{"compound": "Sc3GaN4", "space_group": "Pm-3m", "system": "(100) surface", "method": "r²SCAN+rVV10", "surface energy [J/m^2]": 1.3}
{"compound": "Y3InSe6", "space_group": "#36", "method": "r²SCAN+rVV10", "heat of formation [eV per atom]": -1.8}
{"compound": "Er4Pd3Cu", "space_group": "#25", "method": "r²SCAN", "V/N [Å^3/atom]": 21}
{"compound": "LaMg4In2", "space_group": "#58", "method": "r²SCAN", "calculated energy gap [eV]": 0.0}
{"compound": "ErBi2O4Cl", "space_group": "P4/mmm", "method": "HSE06", "remark": "4f levels left out", "calculated minimum direct energy gap [eV]": 2.85, "calculated band gap with SOC [eV]": 2.30}
{"compound": "Fe4Ni15Sn", "space_group": "#123", "method": "r²SCAN", "V/N [Å^3/atom]": 11}
{"compound": "C6H5N3(203) slab", "space_group": "#11", "method": "r²SCAN", "surface energy [J/m^2]": 0.0}
{"compound": "Sc6WO12", "space_group": "#148", "method": "r²SCAN+rVV10", "modulus of rigidity [GPa]": 84, "tensile modulus [GPa]": 220}
{"compound": "CaHfPt", "space_group": "#129", "system": "point defect V_Hf[0], Hf-rich", "method": "r²SCAN", "defect formation enthalpy ΔHf [eV]": 2.6}
{"compound": "ordered SnTe0.75Se0.25", "space_group": "#13", "method": "r²SCAN+rVV10", "ρ [g/cm³]": 6.39, "energy relative to competing phases [meV/atom]": 22, "cohesion energy [eV per atom]": 3.32, "DOS at EF [per eV per atom]": 0.00}
{"compound": "Sr-fresnoite (Sr2TiSi2O8)", "method": "HSE06", "V/N [Å^3/atom]": 14, "expt.": "volume 13.38 Å³/atom (293 K, diffraction)"}
{"compound": "GaAl(PO4)2", "space_group": "P3221", "method": "r²SCAN", "heat of formation [eV per atom]": -2.6}
{"compound": "Ba5Nb4O15", "space_group": "#164", "system": "gap: HSE06, wavelength: 589, thickness: 500", "method": "an independent-particle absorption spectrum (r²SCAN, shifted to HSE06's gap)", "calculated blueshift of the optical absorption onset from the electronic band gap [eV]": 0.41, "index of refraction at 589 nm": 2.19, "double refraction for 589 nm light": 0.107}
{"compound": "InCrO3", "space_group": "#148", "method": "r²SCAN", "V/N [Å^3/atom]": 11}
{"compound": "LaGdC4", "space_group": "#65", "method": "r²SCAN", "V/N [Å^3/atom]": 16}
{"compound": "orthorhombic GeSe", "method": "HSE06+D3", "calculated minimum direct energy gap [eV]": 1.41, "calculated band gap with SOC [eV]": 1.35, "ρ [g/cm³]": 5.42, "energy relative to competing phases [meV/atom]": -42, "expt.": "smallest direct gap 1.15 eV (single crystal, room-temperature absorption), band gap 1.08 eV (indirect), density 5.56 g/cm³ (orthorhombic)"}
{"compound": "Ta2MoIr", "space_group": "#131", "method": "r²SCAN", "heat of formation [eV per atom]": -0.4}
{"compound": "HfZnAl", "space_group": "#74", "method": "r²SCAN", "modulus of rigidity [GPa]": 93, "tensile modulus [GPa]": 223}
{"compound": "Tb2MgPd2", "space_group": "#127", "method": "BEEF-vdW", "V/N [Å^3/atom]": 23, "expt.": "volume 22.13 Å³/atom (diffraction)"}
{"compound": "Ba2Pd9Sb3", "space_group": "#15", "system": "point defect Fe_i", "method": "r²SCAN", "remark": "with the framework broken", "binding energy of an extra iron atom to the host lattice [eV]": -1.21}
{"compound": "InClF2", "space_group": "#136", "method": "r²SCAN+rVV10", "heat of formation [eV per atom]": -2.4}
{"compound": "YHf4N6", "space_group": "#12", "method": "r²SCAN", "modulus of rigidity [GPa]": 142, "tensile modulus [GPa]": 347}
{"compound": "Pd2CdAl", "space_group": "#123", "method": "r²SCAN", "modulus of rigidity [GPa]": 45, "tensile modulus [GPa]": 122}
{"compound": "YPtGa3", "space_group": "#107", "method": "r²SCAN", "calculated energy gap [eV]": 0.0}
{"compound": "K2HgSnSe4", "space_group": "I-42m", "method": "HSE06", "calculated minimum direct energy gap [eV]": 2.47}
{"compound": "Mg3Nb6O11", "space_group": "P-3m1", "method": "GGA-PBEsol", "ρ [g/cm³]": 5.72, "energy relative to competing phases [meV/atom]": 18}
{"compound": "MgNb2O6", "space_group": "#14", "method": "r²SCAN", "V/N [Å^3/atom]": 11, "expt.": "MgNb2O6 (Pbcn): volume 11.31 Å³/atom (diffraction)"}
{"compound": "Y4C7", "space_group": "P21/c", "system": "interstitial P", "method": "r²SCAN", "relaxation volume Ω_rel of an interstitial phosphorus atom [Å3]": 16.3, "change in total magnetic moment of the cell on adding one P atom [Bohr magnetons]": 0.00}
{"compound": "LiNbO3-type MgTiO3(11-20) slab", "method": "r²SCAN", "surface energy [J/m^2]": 1.6}
{"compound": "V8GaC4", "space_group": "P-3m1", "method": "r²SCAN", "modulus of rigidity [GPa]": 112, "tensile modulus [GPa]": 286}
{"compound": "CuCdAlTe3(010) slab", "space_group": "#8", "method": "r²SCAN+rVV10", "CBM depth below vacuum (semi-local functional) [eV]": 3.62, "ionisation potential from a semi-local functional [eV]": 4.75}
{"compound": "Ra2AgScO4", "space_group": "#123", "method": "r²SCAN", "V/N [Å^3/atom]": 18}